compound, space group, case, experiment, functional, remark, result
orthorhombic VMnCd₂O₆, "Cmcm, orthorhombic", -, -, PBE+U, -, "calculated k-mesh bandgap (can be wider than the actual bandgap, values under 0.1 eV given as 0) 1.51 eV"
Mo4Se3S5, Cm, -2.4% biaxial strain in the (100) plane, -, PBE+D3(BJ), doubtful, effective mass of electrons 0.47 m_0
CuP2, P21/c, +0.8% uniaxial strain along [010], -, PBEsol, doubtful, directionally averaged hole effective mass (harmonic mean) 0.442 m_0
monoclinic Co₂GeSi, "P2₁, monoclinic", +1.2% [001] uniaxial strain, -, r2SCAN, -, volume per atom 11.3 A^3/atom
orthorhombic NbVTa₂O₁₀, "Amm2, orthorhombic", -, -, PBE0, -, calculated Eg^dir 4.026 eV
IrNiGe2, Pmn21, -1% biaxial strain in the (001) plane, -, PBEsol, -, lattice constant a 3.546 Å; lattice parameter b 5.278 Å; cell parameter along the c axis 6.110 Å; calculated density 11.50 g/cc; nearest-neighbor distance averaged over all atoms 2.400 Å; distance from germanium to the closest atom in its first coordination shell 2.396 Å
Ti6VSiC4, P-6m2, +3% biaxial strain in the (10-10) plane, -, SevenNet-l3i5 (machine-learned potential), -, "energy difference ΔE with respect to the unstrained lattice 20.67 meV per atom; average in-plane normal stress (+ tensile, − compressive) 8.716 GPa"
rutile SnO₂, "P4₂/mnm, tetragonal", +1.5% [100] uniaxial strain, -, PBE, -, softest optical mode frequency at q = 0 (negative if unstable) 119.3 cm-1
orthorhombic HgCu₄Zr₄Ge, "Cmmm, orthorhombic", "(010) biaxial strain, ε = -0.5%", -, PBEsol, -, volume per atom 16.6 A^3/atom
CeO, Fm-3m, -, -, PBEsol, -, bulk modulus 168 GPa
trigonal Zn₂CdMgS₄, "P3m1, trigonal", "(0001) biaxial strain, ε = -2%", -, r2SCAN, -, "energy difference ΔE with respect to the unstrained lattice 6.712 meV per atom; average in-plane normal stress (+ tensile, − compressive) -2.531 GPa"
cubic InAgCs₂Cl₆, -, under an applied pressure of 2 GPa, "InAgCs2Cl6 (Fm-3m) at ambient pressure: volume = 28.68 Å³/atom (213 K, diffraction)", PET-OMat-S+D3(BJ) (machine-learned potential), -, volume per atom 27.4 A^3/atom
rhombohedral Al₂Sc₂YN₅, "R3m, rhombohedral", "(0001) biaxial strain, ε = -1%", -, PBEsol, -, (0001) out-of-plane strain 0.403 %
orthorhombic BaSiO₃, "Amm2, orthorhombic", -, -, PBEsol, -, calculated Eg^dir 3.412 eV
tetragonal ScYO₃, "I4/mcm, tetragonal", -, -, r2SCAN, -, ΔHf -3.70 eV atom⁻¹
M-TaYO₄, -, -, "highest zone-centre phonon = 825 cm⁻¹ (powder, Raman at room temperature)", PBEsol, without LO-TO splitting, top zone-centre optical mode 805 cm-1